* 3R-CuAlO₂: DFT-r2SCAN volume 9.9 Å³ per atom; vs expt.: volume 10.04 Å³/atom (diffraction)
* TiCoSi (P31m), neutral vacancy on the cobalt sublattice (V_Co), 27-atom cell: DFT-PBEsol density of states within about 0.4 eV of the Fermi level 0.713 states/eV per atom
* Au₂Ag (P3̄m1), (112̄0) face, 5.8 Å film: DFT-PBE (remark: doubtful: it includes the strain energy of another functional's geometry) surface energy 0.89 J/m²
* Mo₃TlTe₃ (P6₃/m), indium replacing thallium (In_Tl), 1 in 4: DFT-PBEsol lattice constant a 9.378 Å, lattice constant c 4.558 Å, mean distance from the doped site to its 9 nearest neighbours 3.508 Å, change in volume per atom -0.533 %
* Tl4V2O7 (P-3m1): DFT-PBE theoretical smallest direct gap 2.624 eV
* Ca₃Au (Pnma), (100) face, 7.8 Å film: DFT (LDA) (remark: doubtful: it includes the strain energy of another functional's geometry) surface energy 0.63 J/m²
* Co₃NiSi₄ (R3): DFT-r2SCAN lattice constant a 6.211 Å, lattice constant c 7.642 Å
* NbCl₄ (C2/m), tellurium replacing chlorine (Te_Cl) (site 1 of 3), 1 in 24: HSE06@PBE (remark: doubtful) theoretical widest gap near the Fermi level 1.039 eV
* Ru₂CoNiAl₄ (Cmmm), iridium replacing ruthenium (Ir_Ru), 25% Ir: DFT-r2SCAN density of states within about 0.4 eV of the Fermi level 0.382 states/eV per atom
* ordered SnS₁.₅Te₀.₅ (P3m1), neutral vacancy on the sulfur sublattice (V_S) (site 1 of 3), 24-atom cell: PBE+D3(BJ) density of states within about 0.4 eV of the Fermi level 0.285 states/eV per atom
* ordered Si₁.₅Ge₀.₅C (P3m1), antimony replacing germanium (Sb_Ge), 1 in 4: DFT-r2SCAN (remark: doubtful: it includes the strain energy of another functional's geometry) substitution energy 1.63 eV
* W4SSe7 (P3m1): HSE06@PBE theoretical widest gap near the Fermi level 1.175 eV, theoretical gap between filled and empty levels 1.175 eV
* GeSiN2O (Cm), neutral Si-on-Ge antisite, 30-atom cell, from the pure elements: DFT-PBE (remark: doubtful: it includes the strain energy of another functional's geometry) formation energy -2.77 eV
* NiSi (Pmmn): PET-OMat-S (machine-learned potential) volume 11.6 Å³ per atom; vs expt.: NiSi (Pnma): volume 12.09 Å³/atom (diffraction)
* InGeSbTe4 (R3m): LDA (VWN) density of states within about 0.4 eV of the Fermi level 0.323 states/eV per atom
* CaCN₂ (R3̄m): DFT (LDA) (remark: doubtful: it includes the strain energy of another functional's geometry) formation energy -1.05 eV per atom; vs expt.: formation enthalpy -84 kcal/mol (298 K)
* ordered In₀.₅Ga₁.₅O₃ (Cm), nitrogen replacing oxygen (N_O) (site 6 of 6), 1 in 18: SevenNet-l3i5 (machine-learned potential) substitution energy 4.57 eV
* ordered In₀.₅Ga₀.₅As₀.₅Sb₀.₅ (P3m1), (112̄0) face, 10.7 Å film: DFT-PBEsol theoretical band gap 0.77 eV
* Y3Sc2InN6 (Pmm2): PET-OMAD-S (machine-learned potential) formation energy -1.56 eV per atom
* CuAl7 (Pmmm), (110) surface, 6.8 Å film: DFT-PBEsol (remark: doubtful) density of states within about 0.2 eV of the Fermi level 0.367 states/eV per atom
* ZrTiGe2 (P-6m2), (11-20) surface, 4.0 Å film: DFT (LDA) (remark: doubtful: it includes the strain energy of another functional's geometry) surface energy 2.00 J/m²
* NbSe₂, neutral vacancy on the niobium sublattice (V_Nb) in a sheet, 36-atom cell, Se-rich: DFT (LDA) formation energy 2.68 eV
* ordered Si₀.₅Ge₀.₅ (P1): GFN1-xTB (tight binding) volume 21.1 Å³ per atom
* Ba2BiTaO6 (C2/m), (010) surface, 6.1 Å film: DFT-PBE (remark: doubtful) theoretical band gap 2.93 eV; vs expt.: Ba2BiTaO6 (R-3): band gap 3.2 eV (film, 40 nm, optical absorption)